Simulation summary

ZrGe2SiSe8 [Imm2] (at 4 GPa) was studied in r²SCAN, where its volume equals 22.5 Å³ per atom.

Within PET-MAD-S 1.6+D3(BJ) (machine-learned potential), Ag2Al2Se3Te [C2] is found to have a volume of 25.6 Å³ per atom.

bct Sn [I4/mmm] (-1.2% uniaxial strain along [100]) was studied in GGA-PBEsol, where its volume equals 26.2 Å³ per atom. Experiment gives unstrained Sn (I4/mmm) a volume of 29.51 Å³/atom (diffraction).

Within MACE-MPA-0 (machine-learned potential), Sr2CrMoO8 [I-4m2] is found to have a volume of 16.9 Å³ per atom.